Computed values

Si2GeGa in Cm by GGA-PBEsol (remark: without LO-TO splitting) => highest optical phonon frequency at Γ 409 cm-1
Cd2PbSTe2 in P3m1 by LDA (VWN) => calculated electronic band gap 0.20 eV
MgIrAgIn in F-43m by SCAN => cell volume per atom 16.7 Å³/atom
gamma-lithium metaborate by HSE12s => calculated E_g^dir 9.640 eV [observed: LiBO2 (P21/c): optical gap = 7.56 eV (vacuum-UV transmission cutoff)]
TaNbSi3C5 in P3m1, under 6 GPa pressure by PBEsol+DMFT => long-time d-shell moment in the paramagnet (maximum over sites) 0.084 μ_B, maximum short-time (τ = 0) d-shell moment 1.628 μ_B, ratio of the quasiparticle effective mass to the band mass 1.023
chalcopyrite silver aluminum selenide by LDA => cell volume per atom 23.3 Å³/atom [observed: volume = 23.83 Å³/atom (diffraction)]
RbK2P in Fm-3m by r²SCAN (remark: doubtful) => m_h* (harmonic average over directions) 1.165 m₀
Sr2GaSn in Amm2 by MS-PBEl => DOS within ~0.2 eV of E_F 0.357 states/eV per atom, mean Fermi velocity ⟨v_F⟩ 3.861 10⁵ m/s
Pd2AgAl in P4/mmm by GGA-PBEsol (remark: without LO-TO splitting) => highest optical phonon frequency at Γ 330 cm-1
beryllium peroxide in Pa-3, (001) plane strained biaxially by -1% by HSE06 => calculated electronic band gap 6.55 eV
Ti6IrPd in I4/mmm by r2SCAN+SOC => formation energy per atom -0.43 eV/atom
AlPOTe3 in P1 by r²SCAN (remark: doubtful) => m_h* (harmonic average over directions) 1.165 m₀
Mg3NiO4 in Pm-3m, under uniaxial strain of +3% in the [110] direction by LDA => calculated electronic band gap 0.59 eV
IrPb in Cmcm by OFR2 => cell volume per atom 20.7 Å³/atom [observed: IrPb (P63/mmc): volume = 19.21 Å³/atom (diffraction)]
CdZnGeS4 in I-4 by PET-OMat-S+D3(BJ) (machine-learned potential) (remark: without LO-TO splitting) => highest optical phonon frequency at Γ 386 cm-1
CaGeTe2 in P4/mmm by MS-PBEl => formation energy per atom -0.82 eV/atom
tetragonal rutile vanadium dioxide by GGA-PBEsol => cell volume per atom 9.6 Å³/atom [observed: volume = 9.77 Å³/atom (diffraction)]
ScIn2Ga2N5 in Imm2 by PET-MAD-S 1.6+D3(BJ) (machine-learned potential) (remark: without LO-TO splitting) => highest optical phonon frequency at Γ 685 cm-1
TiTaCo2Si2 in Amm2 by HISS+SOC => cell volume per atom 12.7 Å³/atom
MgScAlS4 in Imma by PET-OMAD-S (machine-learned potential) => lowest optical phonon frequency at Γ (imaginary shown as negative) 108.4 cm-1, average lattice thermal conductivity at room temperature 9.539 W/(m K), directionally averaged lattice thermal conductivity at room temperature without isotope scattering 9.600 W/(m K)
B2 IrAl in Pm-3m, -2.25% uniaxial strain along [001], other dimensions held by HSE06 => lowest optical phonon frequency at Γ (imaginary shown as negative) 307.5 cm-1
TiFeCuIn in F-43m by r²SCAN (remark: not the ground state; doubtful) => lowest optical phonon frequency at Γ (imaginary shown as negative) 154.2 cm-1
Sc3In2Al2N7 in R-3m, (0001) plane strained biaxially by +2% by r²SCAN => calculated E_g^dir 1.722 eV
SrCa2P2 in P-3m1 by GGA-PBEsol => formation energy per atom -1.16 eV/atom
SrNiTeO6 in P312 by LDA => formation energy per atom -1.77 eV/atom
CuYGe in P6_3mc, same cell size and shape as CuYSn by PET-OMAD-S (machine-learned potential) (remark: without LO-TO splitting) => highest optical phonon frequency at Γ 182 cm-1
TiPd2Sb in P4/mmm by r²SCAN => cell volume per atom 16.7 Å³/atom
Cu2ZnY2Se5 in Cm by MACE-MPA-0 (machine-learned potential) => cell volume per atom 25.0 Å³/atom
A15 Nb3Rh, (001) plane strained biaxially by -0.75% by PET-MAD-S 1.6 (machine-learned potential) => lowest optical phonon frequency at Γ (imaginary shown as negative) 118.2 cm-1
SrAg2Se2 in R-3m by BLYP => lowest optical phonon frequency at Γ (imaginary shown as negative) 64.97 cm-1
P4Te3 in R-3m by r²SCAN (remark: doubtful: it relaxed to a cell whose proportions differ from the given one's by over 8%) => DOS within ~0.2 eV of E_F 0.130 states/eV per atom, shear modulus (VRH average) 16.36 GPa, Young's modulus (Voigt–Reuss–Hill average) 40.66 GPa, elastic constant C11 106.1 GPa, elastic constant C12 42.70 GPa, elastic constant C13 25.30 GPa
silver bismuth sulfide in P-4m2 by CAM-B3LYP (remark: doubtful) => calculated E_g^dir 3.160 eV